Simulation summary

Compound & Space group & System & Functional & Remark & Result & experiment \\
\hline
ZrSiO4 & Cmmm & - & PBEsol & - & mean atomic volume 10 A^3/atom & ZrSiO4 (I41/amd): volume 10.88 Å³/atom (diffraction) \\
orthorhombic TaMnNi₅Rh & Pmmm, No. 47 & - & PBEsol & - & magnetization M 0.5 μB per atom & - \\
orthorhombic In₂GaS & Cmcm, No. 63 & biaxially strained by -3% in the (010) plane, cell otherwise fixed & SCAN+rVV10 & - & density of states within about 0.2 eV of the Fermi energy 0.318 states/eV per atom & - \\
cubic LiNbRuSi & F4̄3m, No. 216 & - & GAM & doubtful: the gap is so narrow that the bands may be inverted & electron effective mass m* 0.35 m_0 & - \\
NiAs-type niobium monosulfide & - & - & PBEsol & - & mean atomic volume 15 A^3/atom & volume 15.42 Å³/atom (diffraction) \\
C4H16Cl6N2Pt & Immm & - & TASK & - & calculated lowest direct band-gap energy E_dir 2.800 eV & - \\
hexagonal Ni₂Mo₃O₈ & P6₃mc, No. 186 & (0001) in-plane biaxial strain of -2% & r2SCAN & doubtful: this method may have relaxed the cell to another structure than the given one & density of states within about 0.4 eV of the Fermi energy 0.231 states/eV per atom; spin polarisation near the Fermi level -75.43 %; max. atomic spin moment ms 1.645 μB; E(ε) − E(0) 10.81 meV/atom; average in-plane stress (σxx + σyy)/2 (tensile > 0) -7.877 GPa & unstrained Ni2Mo3O8 (hexagonal, polar honeycomb M2Mo3O8 type, P63mc): ordered moment 1.47 μB (single crystal, for Ni, 2 K, single-crystal neutron diffraction) \\
orthorhombic Ti₂BiSb₃ & Fmm2, No. 42 & - & MACE-MPA-0 (machine-learned potential) & - & formation enthalpy -0.3 eV atom⁻¹ & - \\
trigonal ZrVSnS₆ & P3m1, No. 156 & - & PBEsol+DMFT & - & largest local d moment surviving at long times in the paramagnet 0.976 μB; maximum instantaneous local moment of a d shell 1.901 μB; mass enhancement m*/m 1.923 & - \\
tetragonal VAu & P4/mmm, No. 123 & +3% uniaxial deformation along [001] & r2SCAN & - & density 13.48 g/cm^3; longest center-to-vertex distance in the Au coordination polyhedron 2.842 Å & - \\
orthorhombic CClF₃ (chlorotrifluoromethane) & Cmc2₁, No. 36 & P = 2 GPa & r²SCAN+D4 & - & calculated band-gap energy 7.5 eV & - \\
trigonal Co₂PdSi₂ & P3m1, No. 156 & - & BEEF-vdW & doubtful: it includes the strain energy of another functional's geometry & formation enthalpy -0.1 eV atom⁻¹ & - \\
rhombohedral Pb₃CdSnTe₅ & R3m, No. 160 & R3m configuration, 7% heteroatomic pairs & PBEsol & doubtful: the gap is so narrow that the bands may be crossed or inverted & calculated band-gap energy 0.0 eV & - \\
monoclinic Ba₂BiTaO₆ & C2/m, No. 12 & -0.75% uniaxial deformation along [001] & CAM-B3LYP & - & calculated lowest direct band-gap energy E_dir 6.519 eV; median optical excitation energy 11.56 eV & Ba2BiTaO6 (R-3): band gap 3.2 eV (film, 40 nm, optical absorption) \\
InGaAl3Sb5 & R3m & +3% biaxial strain in the (0001) plane, other dimensions held & HSE06 & - & calculated lowest direct band-gap energy E_dir 0.534 eV & - \\
orthorhombic LiIrSn₂ & Cmcm, No. 63 & - & PET-OMat-S (machine-learned potential) & doubtful: it relaxed to a cell whose proportions differ from the given one's by over 8%; without LO-TO splitting & highest optical phonon frequency at Γ 225 cm^-1 & - \\
monoclinic C₄H₂N₁₀O₇ & Pc, No. 7 & P = 6 GPa & rVV10 & - & lattice parameter a 7.412 Å; unit-cell parameter b 7.726 Å; lattice parameter c 8.209 Å; density 2.409 g/cm^3; mean NN distance 1.246 Å; minimum first-shell distance around C 1.303 Å & C4H2N10O7 (Pc): a = 7.8 Å (single crystal, 173 K, single-crystal XRD, on the paper's own axes) \\
tetragonal Zr₄TaN₄ & I4/m, No. 87 & - & PBEsol & - & formation enthalpy -1.7 eV atom⁻¹ & - \\
AlVNb2O8 & Cm & spins alternating (110) planes & TM & - & calculated band-gap energy 0.8 eV & - \\
ZrTiIr & Imma & - & PBEsol & - & density of states within about 0.2 eV of the Fermi energy 0.802 states/eV per atom & - \\
monoclinic Ca₂Ru₃O₈ & C2/m, No. 12 & - & PBEsol & - & calculated band-gap energy 0.0 eV & - \\
tetragonal V₂Si & I4/mcm, No. 140 & - & r2SCAN & - & density 5.483 g/cm^3; mean NN distance 2.452 Å; lattice parameter a 5.716 Å; lattice parameter c 4.819 Å; average of the 15 shortest interatomic distances from the V site 2.821 Å & V2Si (phase not stated): density 5.48 g/cm³ (288 to 298 K) \\
orthorhombic InBi₃Se₂Te₄ & Imm2, No. 44 & - & PET-OMat-S (machine-learned potential) & - & mean atomic volume 33 A^3/atom & - \\
hexagonal Pd₂NCl & P6̄m2, No. 187 & - & r2SCAN & doubtful: it includes the strain energy of another functional's geometry & formation enthalpy 0.7 eV atom⁻¹ & - \\